DFT results

When NiAs-type AlAs in #194 (under biaxial strain of +2% in the (0001) plane) is calculated with AM05, the V/N is 18 Å3/atom. Experiment gives unstrained AlAs (F-43m) a volume of 22.67 Å³/atom (diffraction).